Calculated properties

Compound; Space group; System; measured; Method; Remark; Result
BiIn2O5; C2/c, No. 15; -; -; SCAN+rVV10; doubtful: it includes the strain energy of another functional's geometry; heat of formation -1.49 eV/atom
Mo3WTi2C6; P-3m1; -; -; r²SCAN+SOC; -; heat of formation -0.32 eV/atom
NiCoZr4; I422, No. 97; -; -; HSE12; -; "DOS near E_F (about ±0.2 eV) 0.641 states/eV per atom; elastic modulus C11 163.6 GPa; elastic modulus C12 167.0 GPa; elastic modulus C13 76.58 GPa; elastic modulus C33 167.6 GPa; elastic modulus C44 29.36 GPa"
Mg3Nb6O11; P-3m1; +0.75% biaxial strain in the (10-10) plane; -; GW (G0W0 from r²SCAN); -; calculated direct gap E_g,dir 1.649 eV
Ag2BaSi; R3m, No. 160; -; -; HISS; -; mean atomic volume 26.3 A^3/atom
Al5Ni2Hf; I4/mmm, No. 139; -; -; PBEsol; -; DOS near E_F (about ±0.2 eV) 0.303 states/eV per atom
Cu4Ti2ZrHfSi8; I4mm, No. 107; +3% [110]/[001] shear strain; -; r²SCAN; -; "DOS near E_F (about ±0.4 eV) 0.386 states/eV per atom; E(ε) − E(0) 4.806 meV atom⁻¹; stress in shear 3.562 GPa"
CoRb2F6; Fm-3m, No. 225; cell parameters taken from Cs2CoF6; -; PBEsol; -; net magnetization 0.11 Bohr magnetons per atom
Au2Cd2AsSb; P3m1, No. 156; -; -; MACE-MPA-0 (machine-learned potential); -; bulk modulus B_0 62 GPa
Ta3Bi4LiO14; C2/c, No. 15; -; -; OFR2; doubtful: it includes the strain energy of another functional's geometry; heat of formation -2.20 eV/atom
PtCoFe9Mn; I4/mmm, No. 139; I4/mmm chemical order, 100% hetero-pairs; -; r²SCAN; -; "DOS near E_F (about ±0.4 eV) 0.594 states/eV per atom; spin polarization near the Fermi level -53.46 %; highest spin moment of any atom 3.266 μB; relative energy vs. P4mm ordering 3.546 meV atom⁻¹"
Ru2BaSbP; I4mm, No. 107; -; -; PET-OMAD-S (machine-learned potential); -; "Voigt–Reuss–Hill shear modulus 40.18 GPa; Hill-averaged Young's modulus 102.3 GPa; elastic modulus C11 159.9 GPa; elastic modulus C12 58.91 GPa; elastic modulus C13 57.45 GPa; elastic modulus C33 71.01 GPa"
ZrK2PoO6; Fm-3m, No. 225; -; -; PBEsol; -; bulk modulus B_0 143 GPa
H8Fe3P2O12; P21/c; -; a = 9.324 Å (single crystal, 298 K, single-crystal X-ray diffraction, on the paper's own axes), density 3.21 g/cm³ (ludlamite, calculated from X-ray cell); HSE06; -; "lattice constant a 9.319 Å; length of lattice vector b 4.708 Å; lattice parameter c 10.55 Å; theoretical density 3.129 g/cm³; average nearest-neighbour interatomic distance 1.333 Å; ∠(a, c) of the conventional cell 100.0 degrees"
Zn2BaAs2; P-3m1, No. 164; -; -; BEEF-vdW; -; "Voigt–Reuss–Hill shear modulus 26.50 GPa; Hill-averaged Young's modulus 66.88 GPa; elastic modulus C11 88.85 GPa; elastic modulus C12 19.95 GPa; elastic modulus C13 26.92 GPa; elastic modulus C33 96.82 GPa"
Y3La3PSb5; P1, No. 1; -; -; PBEsol; -; mean atomic volume 29.8 A^3/atom